Simulation summary

r2SCAN gives tetragonal CeCoSiGe2 (#107) a D(E) averaged from about 0.4 eV below to about 0.4 eV above E_F of 1.658 states/eV per atom, a highest phonon frequency at q = 0 for the cell used in the calculation of 390.9 1/cm and a CeCoGe3–CeCoSi3 mixing energy (I4mm endmembers as reference) of 21.69 meV per atom.

PBEsol gives monoclinic SnHfSi2O7 (#5) a G_H of 62.44 GPa, a Hill-averaged Young's modulus of 160.1 GPa, a ν (Hill average) of 0.282, a polycrystalline longitudinal sound velocity of 6.092 km s⁻¹ and a shear sound speed (polycrystalline) of 3.356 km s⁻¹.

HISS+SOC predicts that SrCa2As2P (Amm2) has a mean atomic volume of 27.0 Å³ per atom.

r2SCAN gives monoclinic Y2C3N6 (#12) a formation energy from the elements of -1.01 eV per atom.

HSEsol predicts that YGa3 (Pm-3m) (on the lattice of YAl3) has a D(E) averaged from about 0.2 eV below to about 0.2 eV above E_F of 0.369 states/eV per atom and a Fermi-surface average of v_F of 7.827 10⁵ m/s.

rVV10 predicts that L12 Pt3Ag has a computed band-gap energy of 0.00 eV.

HSE12s predicts that Pt3Ag2Cu (P-3m1) (+1% uniaxial strain along [11-20]) has a mean atomic volume of 15.3 Å³ per atom.

r2SCAN predicts that orthorhombic LaMoN3 (#40) (keeping the YMoN3 lattice) (remark: without LO-TO splitting) has a highest Γ-point phonon frequency of 967 1/cm.

AM05 gives rhombohedral tantalum phosphide (TaP) (#160) a computed band-gap energy of 0.00 eV. In the lab, TaP (I41md) shows a band gap of 0 eV (metallic, no gap).

optB88-vdW predicts that tetragonal TiGeAs (#107) has a mean atomic volume of 17.0 Å³ per atom.

HSE06 predicts that zinc-blende Si0.5Ge0.5 (+1.2% biaxial strain parallel to (110)) has a mean atomic volume of 21.8 Å³ per atom.

TPSS predicts that orthorhombic Ta4C3Si (#25) has a mean atomic volume of 13.0 Å³ per atom.

LDA gives tetragonal Fe2Pd3Au (#123) a formation energy from the elements of -0.02 eV per atom.

MACE-MPA-0 (machine-learned potential) gives tetragonal RuPt (#123) a mean atomic volume of 14.6 Å³ per atom.

MACE-MPA-0 (machine-learned potential) predicts that monoclinic HfSnO4 (#15) (+0.75% biaxial strain parallel to (100)) has a mean atomic volume of 11.8 Å³ per atom.

r2SCAN+D3(BJ)-ATM predicts that FrAuS (Cmcm) has a lowest optical-branch frequency at the BZ center (negative for an imaginary mode) of 25.67 1/cm, an average high-frequency dielectric constant of 4.322 and a long-wavelength index of refraction (isotropic average) of 2.079.

PBEsol predicts that orthorhombic RhNiCuAl3 (#38) has a D(E) averaged from about 0.2 eV below to about 0.2 eV above E_F of 0.362 states/eV per atom, a G_H of 57.30 GPa, a Hill-averaged Young's modulus of 152.6 GPa, a Drude plasma energy ħω_p averaged over directions of 5.604 eV, a (ρλ)_avg over directions of 10.93 10⁻¹⁶ Ω m² and a ν (Hill average) of 0.332.

vdW-DF-cx gives rhombohedral NaNbS3 (#148) (remark: without LO-TO splitting) a highest Γ-point phonon frequency of 402 1/cm.

PET-OMat-S (machine-learned potential) gives orthorhombic NbVB2 (#26) a G_H of 194.8 GPa, a Hill-averaged Young's modulus of 467.6 GPa, a ν (Hill average) of 0.201, a polycrystalline longitudinal sound velocity of 8.888 km s⁻¹, a shear sound speed (polycrystalline) of 5.439 km s⁻¹ and a Debye temperature derived from elastic moduli of 818.2 K.

SevenNet-l3i5 (machine-learned potential) gives rhombohedral CdY2PbO6 (#146) (keeping the CdBi2PbO6 lattice) (remark: without LO-TO splitting) a highest Γ-point phonon frequency of 502 1/cm.

r2SCAN gives orthorhombic YSc2InN4 (#65) a longest Sc–X distance (X = first-shell neighbor) of 2.345 Å.

r2SCAN+D3(BJ)-ATM predicts that cubic Ba2GaTaO6 (#225) has a lowest optical-branch frequency at the BZ center (negative for an imaginary mode) of 133.3 1/cm, an average high-frequency dielectric constant of 4.496, a long-wavelength index of refraction (isotropic average) of 2.120 and a signed birefringence (n_ε − n_ω) of 0.000.

PET-OMat-S (machine-learned potential) predicts that monoclinic PtAl7 (#12) has a formation energy from the elements of -0.23 eV per atom.

r2SCAN gives MoPt3 (I4/mmm) (remark: without LO-TO splitting) a highest Γ-point phonon frequency of 180 1/cm.

r2SCAN gives hexagonal molybdenum phosphide (MoP) (#187) (+1.5% shear, axes [11-20] and [1-100]) an average nearest-neighbour interatomic distance of 2.449 Å, a minimum first-shell distance around Mo of 2.449 Å and a longest Mo–X distance (X = first-shell neighbor) of 2.458 Å.

HSE06 gives orthorhombic Cu2GeSSe2 (#36) a computed minimum direct energy gap of 1.118 eV.

TASK predicts that orthorhombic ordered PbGe0.5Si3.5 (#44) (keeping the Sn2GeSi7 lattice) has a D(E) averaged from about 0.2 eV below to about 0.2 eV above E_F of 0.023 states/eV per atom.

r2SCAN gives cubic CuIn2 (#225) a crystal density of 7.789 g cm⁻³, an average nearest-neighbour interatomic distance of 2.728 Å, a unit-cell parameter a of 6.300 Å and an average distance from the Cu site to its 8 nearest neighbors of 2.728 Å.

PBEsol on HSE06 bands + spin-orbit coupling predicts that tetragonal SrBe2P2 (#139) has an orientation-averaged electron mobility at 300 K of 109.6 cm²/Vs, a μ_e in the basal plane at 300 K of 129.4 cm²/Vs, a μ_e along c at 300 K of 70.07 cm²/Vs, a μ_h (300 K, directional average) of 63.85 cm²/Vs, a μ_h in the basal plane at 300 K of 83.84 cm²/Vs and a μ_h along c at 300 K of 23.87 cm²/Vs.

PET-OMAD-S (machine-learned potential) predicts that Ti3Ge (Pm-3m) has a formation energy from the elements of -0.46 eV per atom.

PBEsol gives monoclinic Ti2TaW5 (#12) a mean atomic volume of 15.8 Å³ per atom.

PBEsol predicts that tetragonal ScZr2Mg (#119) has a Debye temperature derived from elastic moduli of 332.9 K.